Computed values

CuAu₃I₄ (No. 12) by HSE06 -> calculated band gap 2.35 eV
KCrVO₆ (No. 2) by r²SCAN+rVV10 -> calculated band gap 2.37 eV
PbHgF₄ (No. 166) by r²SCAN -> calculated band gap 2.40 eV
LiRuWO6 (R3) by r²SCAN -> calculated band gap 0.27 eV
BaWO₄ (No. 82) by PBE0 -> calculated band gap 7.29 eV
cubic CsPbBr₃ (No. 221) by HSEsol -> calculated band gap 2.02 eV
PdSeS (No. 29), start: HSE06 by GW (G0W0 from HSE06) -> calculated band gap 0.95 eV; vs experiment: PdSeS (alloy, Pbca): band gap = 0.65 eV
CuAu-ordered CuAlSe₂ by HSE06 -> calculated band gap 1.90 eV; vs experiment: CuAlSe2 (I-42d): band gap = 2.67 eV (direct)